{"compound": "h-TiAl2", "system": "(100) biaxial strain, ε = -2%", "measured": "unstrained TiAl2 (Cmmm): volume = 16.09 Å³/atom (diffraction)", "method": "EAM (force field)", "volume [Å³/atom]": 16.3}
{"compound": "LuTi2Al4", "space_group": "I4/mmm", "method": "HSE06 hybrid DFT", "volume [Å³/atom]": 17.9}